Task: estimate the DFT (PBE) result for CuNi [P-6m2] (at 2.5 GPa).
Answer: average vF 3.359 10⁵ m/s

Task: estimate the DFT (LDA) result for ZrN [Fm-3m] (on the lattice of NbN) (remark: doubtful).
Answer: average vF 11.62 10⁵ m/s

Q: What does DFT (r2SCAN) give for CuF [P6_3/mmc]?
A: The average vF is 1.528 10⁵ m/s.

Q: What does AM05 give for Cd [Fm-3m] (remark: doubtful)?
A: The average vF is 14.47 10⁵ m/s.

Task: estimate the LAK result for CoNiGeSi [Pmm2] (-2% biaxial strain in the (100) plane).
Answer: average vF 3.085 10⁵ m/s

Q: What does r2SCAN+D3(BJ) give for TaSSe [R3m]?
A: The average vF is 2.747 10⁵ m/s.

Q: What does TPSS give for Cd3Zn [Pm-3m] (remark: doubtful)?
A: The average vF is 12.99 10⁵ m/s.

Q: What does DFT (PBEsol) give for AuInSe2 [P3m1] (remark: doubtful)?
A: The average vF is 3.717 10⁵ m/s.

Q: What does DFT (LDA) give for CuInAg [I4mm] (remark: doubtful)?
A: The average vF is 11.76 10⁵ m/s.

Q: What does DFT (r2SCAN) give for PtGeSeTe [P4/mmm]?
A: The average vF is 10.17 10⁵ m/s.

Task: estimate the DFT (LDA) result for TiSe2 [P-3m1] (on the lattice of HfSe2).
Answer: average vF 2.875 10⁵ m/s, arithmetic mean of the Voigt and Reuss shear moduli 18.16 GPa, modulus of elasticity (Hill average) 41.39 GPa, elastic stiffness coefficient c11 85.95 GPa, elastic stiffness coefficient c12 11.64 GPa and elastic stiffness coefficient c13 2.63 GPa
Experiment gives unstrained TiSe2 (P-3m1) a C11 of 120 GPa. Experiment gives unstrained TiSe2 (trigonal, P-3m1) a C12 of 42 GPa (single crystal, inelastic neutron scattering).

Q: What does DFT (PBEsol) give for FeS [P6_3/mmc] (remark: doubtful)?
A: The average vF is 2.675 10⁵ m/s.

Task: estimate the DFT (r2SCAN) result for Hg [P6/mmm] (+1.6% uniaxial strain along [0001]).
Answer: average vF 9.819 10⁵ m/s, energy relative to the unstrained structure 0.443 meV/atom and uniaxial stress (+ tensile, − compressive) 0.408 GPa

Q: What does DFT (PBEsol) give for TaAs [P63/mmc] (remark: doubtful)?
A: The average vF is 3.895 10⁵ m/s.

Task: estimate the DFT (PBE) result for B2 IrAl [Pm-3m].
Answer: average vF 4.352 10⁵ m/s

Q: What does PBE+D3(BJ) give for CuAlNCl [R3m] (remark: doubtful)?
A: The average vF is 2.359 10⁵ m/s.

Task: estimate the revPBE result for Au3Sn [Pm-3m] (remark: doubtful).
Answer: average vF 8.781 10⁵ m/s

Q: What does DFT (PBE) give for NiCu2 [I4/mmm] (+1.6% biaxial strain in the (001) plane)?
A: The average vF is 4.412 10⁵ m/s, the energy relative to the unstrained structure is 1.982 meV/atom and the avg. in-plane stress (+ = tension) is 1.595 GPa.

Q: What does rSCAN give for CoFe [Pm-3m] (remark: doubtful)?
A: The average vF is 7.020 10⁵ m/s.

Task: estimate the DFT (PBEsol) result for CrB-type CaSi [Cmcm] (at 8 GPa) (remark: doubtful).
Answer: average vF 3.398 10⁵ m/s

Q: What does DFT (LDA) give for D03 Fe3Al (at 10 GPa)?
A: The average vF is 2.480 10⁵ m/s and the highest spin magnetic moment among all atomic sites is 2.319 Bohr magnetons.
Experimentally, Fe3Al (Fm-3m) at ambient pressure has an ordered moment of 1.46 μB (for Fe, Fe II site, average).

Q: What does DFT (PBE) give for hcp Ir [P63/mmc] (-1.5% biaxial strain in the (11-20) plane) (remark: doubtful)?
A: The average vF is 5.148 10⁵ m/s.

Q: What does PBE+rVV10L give for NaCl-type AgF?
A: The average vF is 2.053 10⁵ m/s.

Task: estimate the BLYP result for La3Sc [Imm2].
Answer: average vF 1.894 10⁵ m/s

Q: What does LDA (VWN) give for dhcp Al (started as P63/mmc) (remark: doubtful)?
A: The average vF is 13.03 10⁵ m/s.

Q: What does TPSS give for HfMoN2 [P-6m2] (remark: doubtful)?
A: The average vF is 2.793 10⁵ m/s.

Task: estimate the WC result for AlNb [P4/mmm] (on the lattice of AlMn) (remark: doubtful).
Answer: average vF 6.700 10⁵ m/s

Task: estimate the PW91 result for ZrNbN2 [P4/mmm] (remark: doubtful).
Answer: average vF 8.127 10⁵ m/s

Q: What does DFT (PBEsol) give for VTiSi2 [Cmmm] (+1.5% uniaxial strain along [001]) (remark: doubtful)?
A: The average vF is 3.260 10⁵ m/s.

Q: What does DFT (PBEsol) give for PtNiCu2 [R-3m]?
A: The average vF is 4.320 10⁵ m/s, the ħω_p (directional average) is 5.879 eV, the in-plane Drude plasma frequency is 6.518 eV, the c-axis unscreened plasma energy is 4.327 eV, the orientation-averaged ρλ product is 8.122 10⁻¹⁶ Ω m² and the in-plane ρλ product is 6.719 10⁻¹⁶ Ω m².

Task: estimate the DFT (LDA) result for hcp In (started as hcp) (remark: doubtful).
Answer: average vF 13.98 10⁵ m/s

Q: What does LDA (VWN) give for Zr2PtCu [P4/mmm] (remark: doubtful)?
A: The average vF is 3.106 10⁵ m/s.